{"compound": "Hf4InC2", "space_group": "#63", "method": "r²SCAN", "average volume per atom [A^3/atom]": 16.6}
{"compound": "Zr3AlC", "space_group": "#127", "method": "r²SCAN", "average volume per atom [A^3/atom]": 18.4}
{"compound": "Ca4Bi2O", "space_group": "#139", "method": "r2SCAN+rVV10", "average volume per atom [A^3/atom]": 26.1}
{"compound": "antiperovskite Ba3SnO", "method": "r2SCAN+rVV10", "average volume per atom [A^3/atom]": 32.1, "lab value": "volume 32.34 Å³/atom (diffraction)"}